First-principles data

[GGA-PBEsol] 3C-SiC (F-43m), (110) surface, 4.6 Å film, hydrogen-capped: ionization potential = 5.24 eV
[GGA-PBE] TiGeSi (Fdd2, #43), (010) facet, slab thickness = 8.5 Å: density of electronic states g(E) within roughly 0.2 eV on either side of the Fermi level = 0.838 states/eV per atom
[r²SCAN] Tl3NSe2S (Cm, #8) (remark: doubtful: it includes the strain energy of another functional's geometry): formation energy referenced to the R3m phases of Tl3NSe3 and Tl3NS3 = -0.784 meV/atom
[r²SCAN] YScN2 (P4/mmm, #123), (110) facet, slab thickness = 7.0 Å: electron affinity χ = 2.73 eV
[r²SCAN] D019 yttrium trialuminide, neutral Al vacancy, 24 atoms per supercell: avg. 1NN radial relaxation around the defect (+ outward, − inward) = -0.005 angstrom, max. displacement of host atoms = 0.047 angstrom
[GGA-PBE] ordered Sn0.25Ge0.5Si0.25O2 (Pmmm, #47), neutral O vacancy (next to 1 Si), 36-site supercell, all Δμ = 0 relative to the elemental phases: formation energy E_f = 3.31 eV
[PET-OMat-S (machine-learned potential)] nickel arsenide (NiAs) (Cmc21, #36) (remark: doubtful): volume = 14.4 Å³ per atom [expt.: volume = 14.27 Å³/atom (diffraction)]
[r²SCAN] TiTaCo6 (P4/mmm, #123): density of electronic states g(E) within roughly 0.4 eV on either side of the Fermi level = 0.936 states/eV per atom
[GGA-PBEsol] NiPt (C2/m, #12), (100) facet, slab thickness = 13.1 Å: density of electronic states g(E) within roughly 0.2 eV on either side of the Fermi level = 1.667 states/eV per atom, spin polarization around the Fermi energy = -67.58 %, maximum spin magnetic moment on a single atom = 0.827 Bohr magnetons
[optB88-vdW] HfZr2N3 (C2/m, #12), (010) facet, slab thickness = 14.4 Å: vacuum work function = 3.49 eV
[GGA-PBE] Ga3PAsSb (Imm2, #44): lattice parameter along the a axis = 4.120 angstrom, b-axis lattice constant = 4.121 angstrom, c lattice constant = 17.44 angstrom, ρ_calc = 4.899 g/cm^3, mean nearest-neighbour distance = 2.493 angstrom, minimum interatomic distance = 2.443 angstrom
[GGA-PBEsol] W3Ni (Pm-3m): lattice parameter along the a axis = 3.860 angstrom, ρ_calc = 17.62 g/cm^3, mean nearest-neighbour distance = 2.730 angstrom, minimum interatomic distance = 2.730 angstrom
[GGA-PBE] iron palladium (FePd) (R-3m, #166), (11-20) facet, slab thickness = 6.8 Å: surface energy γ = 1.66 J/m^2
[PET-MAD-S 1.6+D3(BJ) (machine-learned potential)] YSc2Al3N6 (P2/m, #10): heat of formation = -1.61 eV atom⁻¹
[HSE06@PBE] MgHgZnTe3 (Imm2, #44), (100) facet, slab thickness = 4.5 Å: electron affinity χ = 3.21 eV
[LDA] germanium telluride (GeTe), (100) slab, around 12 angstroms thick, outermost germanium swapped out for tin (remark: doubtful): vacuum work function = 3.69 eV